First-principles data

[HSE] strontium trisulfide, (100)-oriented slab, thickness ~13 Å, Se replacing the outermost S atoms: calculated lowest direct bandgap = 2.322 eV
[HSEsol] InSnTe [R-3m, No. 166], two-dimensional (2D) nanosheet, 2L: calculated lowest direct bandgap = 0.634 eV
[HSE06@PBE] hexagonal gallium phosphide(11-20), 7.7-Å-thick slab: calculated lowest direct bandgap = 2.646 eV; vs experiment: GaP (P63mc): band gap = 2.19 eV (nanostructure, film, 10 K, photoluminescence excitation)
[SOGGA] Ga4NP2Sb(11-20) [P3m1, No. 156], 9.5-Å-thick slab: calculated lowest direct bandgap = 0.721 eV